* potassium difluoroiodate (space group Pca2$_{1}$), window: 700 1400: r2SCAN meta-GGA position of the strongest Raman peak between 700 and 1400 cm⁻¹ 804 cm-1, differential Raman cross-section per unit volume of the most intense peak between 700 and 1400 cm⁻¹ 295.4 10⁻⁹ per cm and steradian, Raman efficiency summed over all non-longitudinal modes between 700 and 1400 cm⁻¹ 701.0 10⁻⁹ per cm and steradian, integrated intensity of the strongest Raman peak between 700 and 1400 cm⁻¹ relative to the whole spectrum 27 %, highest Γ-point phonon frequency without LO–TO splitting 849 cm-1
* NbAlCa$_{2}$O$_{6}$ (space group R$\bar{3}$), window: 700 1400: GGA-PBEsol position of the strongest Raman peak between 700 and 1400 cm⁻¹ 832 cm-1, differential Raman cross-section per unit volume of the most intense peak between 700 and 1400 cm⁻¹ 366.8 10⁻⁹ per cm and steradian, Raman efficiency summed over all non-longitudinal modes between 700 and 1400 cm⁻¹ 366.8 10⁻⁹ per cm and steradian, integrated intensity of the strongest Raman peak between 700 and 1400 cm⁻¹ relative to the whole spectrum 41 %, highest Γ-point phonon frequency without LO–TO splitting 832 cm-1
* monazite-type LaAsO4 (space group P21/c), window: 700 1400: r2SCAN meta-GGA position of the strongest Raman peak between 700 and 1400 cm⁻¹ 851 cm-1, differential Raman cross-section per unit volume of the most intense peak between 700 and 1400 cm⁻¹ 165.6 10⁻⁹ per cm and steradian, Raman efficiency summed over all non-longitudinal modes between 700 and 1400 cm⁻¹ 284.1 10⁻⁹ per cm and steradian, integrated intensity of the strongest Raman peak between 700 and 1400 cm⁻¹ relative to the whole spectrum 27 %, highest Γ-point phonon frequency without LO–TO splitting 866 cm-1
* silver perrhenate (space group Pnma), window: 700 1400: r2SCAN+rVV10 position of the strongest Raman peak between 700 and 1400 cm⁻¹ 989 cm-1, differential Raman cross-section per unit volume of the most intense peak between 700 and 1400 cm⁻¹ 1464.5 10⁻⁹ per cm and steradian, Raman efficiency summed over all non-longitudinal modes between 700 and 1400 cm⁻¹ 1943.6 10⁻⁹ per cm and steradian, integrated intensity of the strongest Raman peak between 700 and 1400 cm⁻¹ relative to the whole spectrum 54 %, highest Γ-point phonon frequency without LO–TO splitting 991 cm-1; vs experiment: AgReO4 (I41/a): highest zone-centre phonon 943 cm⁻¹ (powder, Raman)
* NaAl(TeO3)F2 (space group P21/c), window: 700 1400: r2SCAN meta-GGA position of the strongest Raman peak between 700 and 1400 cm⁻¹ 832 cm-1, differential Raman cross-section per unit volume of the most intense peak between 700 and 1400 cm⁻¹ 103.4 10⁻⁹ per cm and steradian, Raman efficiency summed over all non-longitudinal modes between 700 and 1400 cm⁻¹ 125.8 10⁻⁹ per cm and steradian, integrated intensity of the strongest Raman peak between 700 and 1400 cm⁻¹ relative to the whole spectrum 37 %, highest Γ-point phonon frequency without LO–TO splitting 855 cm-1